In experiments on ZnSe (P63mc), the band gap is 2.8 eV (wurtzite, 300 K, direct). hexagonal zinc selenide was studied in HSE06@PBE, where its theoretical band gap E_g equals 2.43 eV.

LaYN₂ (P6̄m2, no. 187) (under 5 GPa pressure) was studied in PW91+U (remark: doubtful: so small a gap may close between the k-points), where its theoretical band gap E_g equals 0.07 eV.

Within DFT (LDA), MgGa₅P₄ (R3m, no. 160) is found to have a mean atomic volume of 20.9 Å3/atom.

Within DFT (PBEsol), Ti₂PtCo (P4/mmm, no. 123) is found to have a near-Fermi-level density of states (DOS, window half-width ≈ 0.2 eV) of 1.262 states/eV per atom.

SnSi₃C₄ (P3m1, no. 156) ((0001) in-plane biaxial strain of +2.25%) was studied in DFT (PBE), where its strain component in the direction normal to (0001) equals -0.505 %.

CsCl-type AgLa (Pm3̄m, no. 221) was studied in DFT (r2SCAN) (remark: without LO-TO splitting), where its highest-frequency Γ mode without LO–TO splitting equals 97 cm⁻¹.

Within revPBE+D3(BJ), Al₃InN₂As₂ (P3m1, no. 156) (P3m1 ordered phase, 33% dissimilar pairs) is found to have a theoretical band gap E_g of 0.00 eV.

Within PBE+D3(BJ), AuSbSSe (R3m) is found to have a formation energy per atom of 0.07 eV/atom.

As measured, In2S3 (I41/amd) has a band gap of 2.12 eV (powder, optical characterisation). indium(III) sulfide (R3̄m, no. 166) was studied in GW (G₀W₀@PBE), where its theoretical band gap E_g equals 1.07 eV.

Li₂ZnNbO₄ (P6̄m2, no. 187) (in the Li₂ZnVO₄ lattice) was studied in DFT (r2SCAN) (remark: doubtful), where its near-Fermi-level density of states (DOS, window half-width ≈ 0.2 eV) equals 0.046 states/eV per atom.

Within DFT (PBE), Ni2Pt2GeSi3 (Pm) (+0.8% uniaxial strain along [010]) is found to have a longest Si bond length in the first coordination shell of 2.855 Å and a mean transverse normal strain of -0.310 %.

In the lab, K2SiF6 (Fm-3m) shows a volume of 14.47 Å³/atom (diffraction). Within DFT (PBE), cubic potassium fluorosilicate (Fm3̄m, no. 225) is found to have a mean atomic volume of 15.7 Å3/atom.

Nd₃NiB₃C₃ (P6₃/m, no. 176) was studied in DFT (PBE), where its a-axis lattice constant equals 8.995 Å and its c-axis lattice parameter equals 5.313 Å.

Within DFT (LDA), CuCo2GaO4 (C2/m) (+0.8% biaxial strain in the (100) plane) is found to have a longest Co bond length in the first coordination shell of 1.892 Å and a strain component in the direction normal to (100) of -0.529 %.

Within SevenNet-l3i5 (machine-learned potential), Ca₂SiCO₆ (R32, no. 155) is found to have a single-crystal elastic constant C44 of 28.34 GPa.

Within hybrid DFT (HSE06), TiWO5 (Pm) (at 5 GPa) is found to have a theoretical E_g (direct) of 2.654 eV.

Measurements on unstrained BiFeO3 (R3c) find an ordered moment of 3.75 μB (for Fe). Within DFT (PBE), BiFeO3 (R3c) (+1% biaxial strain in the (0001) plane, other dimensions held) (remark: not the ground state) is found to have a near-Fermi-level density of states (DOS, window half-width ≈ 0.2 eV) of 0.547 states/eV per atom, a spin polarization P close to the Fermi level of -48.83 % and a highest spin magnetic moment among all atomic sites of 3.629 μ_B.

V₃B₄ (Immm, no. 71) was studied in PW91, where its near-Fermi-level density of states (DOS, window half-width ≈ 0.2 eV) equals 0.415 states/eV per atom.

SnHfGe₂ (R3m, no. 160) was studied in DFT (r2SCAN) (remark: doubtful: it includes the strain energy of another functional's geometry), where its formation energy per atom equals 0.01 eV/atom.

AuAgGa₂ (Fm3̄m, no. 225) was studied in DFT (PBE), where its a-axis lattice constant equals 6.619 Å, its volumetric mass density equals 10.18 g/cm³ and its mean nearest-neighbor separation equals 2.866 Å.

Cd₂SO (P4/mmm, no. 123) ((110) in-plane biaxial strain of -0.5%) was studied in DFT (PBE), where its E_strain equals 0.485 meV/atom and its ⟨σ_∥⟩ (tension positive) equals -0.894 GPa.

Sr₂TiBiSe₆ (P4/mmm, no. 123) was studied in SevenNet-l3i5 (machine-learned potential) (remark: without LO-TO splitting), where its highest-frequency Γ mode without LO–TO splitting equals 233 cm⁻¹.

FeZnO2 (C2/m) (on the lattice of FeNiO2) was studied in DFT (PBE), where its theoretical band gap E_g equals 0.00 eV.

PtPdSi (I4̄m2, no. 119) was studied in DFT (r2SCAN), where its formation energy per atom equals -0.72 eV/atom.